First-principles data

Crystal & Space group & System & experimental value & Method & Remark & Volume [Å³/atom] \\
\hline
NiB & Cmcm & - & volume 8.02 Å³/atom (diffraction) & r2SCAN & - & 7.9 \\
Rb3AgCl4 & Pm-3m & - & - & LDA & - & 28.9 \\
GaBP2 & P3m1 & +3% biaxial strain in the (0001) plane & - & PBEsol & - & 16.4 \\
rock-salt potassium chloride & Fm-3m & - & volume 31.15 Å³/atom (diffraction) & r2SCAN & - & 30.9 \\
sphalerite zinc selenide & - & P = 1.5 GPa & ZnSe (F-43m) at ambient pressure: volume 22.76 Å³/atom (diffraction) & PBEsol & - & 21.8 \\
NaNCO & R3m & P = 4 GPa & NaNCO (R3m) at ambient pressure: volume 13.93 Å³/atom (diffraction) & PBE & - & 13.3 \\
CaRu2P2 & I4/mmm & - & - & MACE-MPA-0 (machine-learned potential) & - & 16.4 \\
rock-salt scandium arsenide & Fm-3m & P = 4 GPa & ScAs (Fm-3m) at ambient pressure: volume 20.39 Å³/atom (diffraction) & MACE-MPA-0 (machine-learned potential) & - & 19.8 \\
NaCl-type cadmium selenide & - & - & CdSe (P63mc): volume 28.05 Å³/atom (diffraction) & PBEsol & - & 22.4 \\
rock-salt calcium telluride & Fm-3m & - & volume 31.93 Å³/atom (diffraction) & PBE & - & 32.6 \\
LiIr & P-6m2 & - & volume 13.36 Å³/atom (diffraction) & PET-OMAD-S (machine-learned potential) & - & 13.1 \\
YNiSb & F-43m & P = 3 GPa & YNiSb (F-43m) at ambient pressure: volume 20.96 Å³/atom (diffraction) & PBEsol & - & 20.0 \\
In2AlN3 & P-3m1 & - & - & PBEsol & - & 11.1 \\
ordered Ta0.25Nb0.75 & Fm-3m & - & - & PBE & - & 18.1 \\
In & I4/mmm & - & volume 26.02 Å³/atom (diffraction) & r2SCAN & - & 26.3 \\
B2 ScRu & Pm-3m & - & volume 16.43 Å³/atom (diffraction) & r2SCAN & - & 16.3 \\
rock-salt calcium sulfide & - & - & volume 23.03 Å³/atom (diffraction) & PBEsol & - & 22.4 \\
zinc telluride & F-43m & (001)-plane biaxial strain: -0.8% & unstrained ZnTe (F-43m): volume 28.22 Å³/atom (diffraction) & SevenNet-l3i5 (machine-learned potential) & - & 29.4 \\
purple gold (AuAl2) & - & - & volume 18.00 Å³/atom (diffraction) & PBE & - & 18.5 \\
palladium ditelluride & P-3m1 & uniaxial strain ε = -4.5% along [11-20] & unstrained PdTe2 (P-3m1): volume 23.90 Å³/atom (113 K, diffraction) & r2SCAN & - & 24.8 \\
rock-salt titanium carbide & Fm-3m & - & volume 10.13 Å³/atom (diffraction) & GFN1-xTB (tight binding) & - & 9.8 \\
AlB2-type lutetium diboride & - & - & volume 11.26 Å³/atom (diffraction) & r2SCAN & - & 11.2 \\
B3 beryllium selenide & - & P = 4 GPa & - & PET-OMAD-S (machine-learned potential) & - & 16.1 \\
hexagonal lanthanum oxide & P-3m1 & - & La2O3 (Ia-3): volume 18.62 Å³/atom (diffraction) & PET-OMAD-S (machine-learned potential) & doubtful: it relaxed to a cell whose proportions differ from the given one's by over 8% & 15.8 \\